Calculated properties

Formula; Space group; System; Functional; Remark; Result; experiment
RbZnSb; P-6m2; -; PET-OMat-S (machine-learned potential); -; incompressibility 23 GPa; -
In2Si2O7; #12; -; r2SCAN; -; incompressibility 171 GPa; -
Nb4Co3Ir; #139; -1.5% uniaxial strain along [110]; r2SCAN; -; cell volume per atom 14.4 Å3/atom; -
ordered Mg0.5Cd0.5Te; #115; +2.4% biaxial strain in the (001) plane, other dimensions held; HSE06; -; "calculated direct band gap 2.097 eV; strain-induced change in total energy 9.155 meV/atom; mean in-plane stress σ∥ (positive = tensile) 1.810 GPa"; -
Be3HgTe4; P-43m; +3% biaxial strain in the (110) plane, other dimensions held; LDA; doubtful; εs 11.8; -
YInN2; #141; -; r2SCAN; -; cell volume per atom 13.7 Å3/atom; -
AlSiP; #156; -; HSE06; -; calculated electronic band gap 1.69 eV; -
RhAlBr6; #5; on the lattice of RhAlCl6; rVV10; without LO-TO splitting; highest Γ-point phonon frequency 328 1/cm; -
Cs2Na2HfTe4; #21; -; HISS; -; conduction-band effective mass 1.02 m0; -
Cs2NaAsBr2Cl4; #139; -; r2SCAN; -; cell volume per atom 31.0 Å3/atom; -
WC-type ZrSe; P-6m2; -; PBEsol+SOC; -; cell volume per atom 19.5 Å3/atom; -
LiAgF2; #194; -; RPA@r2SCAN; -; ΔHf -2.06 eV atom⁻¹; -
Ti3S2Te4; P3m1; at 6 GPa; HISS; -; calculated electronic band gap 0.00 eV; -
BaCu2Se2; I4/mmm; -; HSE06; -; "cell parameter a 4.060 angstrom; c 13.21 angstrom; mass density 6.442 g/cm³; average nearest-neighbour interatomic distance 2.697 angstrom"; a = 4.04 Å
CdZn2S3; I-4m2; -1.5% biaxial strain in the (001) plane; GW (G0W0 from PBE); -; calculated direct band gap 2.605 eV; -
LaCoNiB2; #119; -; r2SCAN; -; "mass density 7.000 g/cm³; average nearest-neighbour interatomic distance 2.200 angstrom; cell parameter a 3.516 angstrom; c 10.68 angstrom; mean bond length between the La site and its 16 nearest neighbours 3.112 angstrom"; -
Ti2NbB2; #127; on the lattice of Ti2VB2; PBEsol; -; "basal-plane resistivity due to electron-phonon scattering at 300 K 37.60 μΩ·cm; phonon-limited electrical resistivity ρc at 300 K 15.84 μΩ·cm; dimensionless electron–phonon coupling λel-ph 0.581; electronic mean free path at T = 300 K 3.780 nm"; -
ordered CdS0.25Se0.75; #166; -; PET-OMat-S (machine-learned potential); -; softest optical mode frequency at q = 0 (negative if unstable) -36.31 1/cm; -
ScTiMn4; F-43m; -2% biaxial strain in the (111) plane; PBEsol; without LO-TO splitting; highest Γ-point phonon frequency 387 1/cm; -
Li3Tl2Br5; #12; +1% biaxial strain in the (001) plane; PBEsol; -; cell volume per atom 26.9 Å3/atom; -
Sc2NiSb; Amm2; on the lattice of Sc2NiAs; PET-OMat-S (machine-learned potential); -; softest optical mode frequency at q = 0 (negative if unstable) 100.4 1/cm; -
ordered AgIn0.5Al0.5SSe; #5; -; revTPSS; -; calculated electronic band gap 1.03 eV; -
Al3N2P; P3m1; -; r2SCAN; without LO-TO splitting; highest Γ-point phonon frequency 732 1/cm; -
CaY2SnO6; #146; +4.5% biaxial strain in the (10-10) plane, other dimensions held; PBEsol; -; softest optical mode frequency at q = 0 (negative if unstable) 120.6 1/cm; -
V3IrGeSi3; #146; -; PET-OMat-S (machine-learned potential); -; softest optical mode frequency at q = 0 (negative if unstable) 120.1 1/cm; -
Ti4NiPt3Ge4; P-43m; -; r2SCAN; -; incompressibility 165 GPa; -
PbGe3Si6; #44; -; LDA; doubtful: it includes the strain energy of another functional's geometry; ΔHf 0.11 eV atom⁻¹; -
Cs2K2NaLi3Te4; Fmm2; -; PBEsol; -; incompressibility 17 GPa; -
Hf3AgGa2; #123; -; PBEsol; -; "stiffness matrix element C33 193.2 GPa; stiffness matrix element C44 87.67 GPa; Poisson's ratio (Voigt–Reuss–Hill average) 0.303; vL (polycrystal) 4.054 km/s; speed of sound (shear waves, polycrystal) 2.154 km/s; θD from elastic constants 273.7 K"; -
ScZn2SbO6; #146; -; PBEsol; -; εs 20.0; -
Ca2BrF3; #224; -; r2SCAN; -; cell volume per atom 18.5 Å3/atom; -
Al3BP4; #25; -; HSE06; -; calculated direct band gap 1.652 eV; -